Simulation summary

## argyrodite Ag₈GeS₆
DFT (r2SCAN) results
formation energy: -0.2 eV per atom
measured: formation enthalpy = -287.9 kJ/mol (powder, 298 K, EMF with Ag4RbI5 solid electrolyte)

## K₂CrO₄ (space group #62)
BEEF-vdW, with its ensemble's spread results
formation energy: -2.1 eV per atom
measured: formation enthalpy = -1383 kJ/mol (orthorhombic, 298 K)

## CaI₂ (space group #164)
DFT (r2SCAN) results
formation energy: -1.9 eV per atom
measured: formation enthalpy = -535.9 kJ/mol, or -1.851 eV/atom (298 K)

## KBaB₅O₉ (space group #14)
HSEsol results
formation energy: -2.7 eV per atom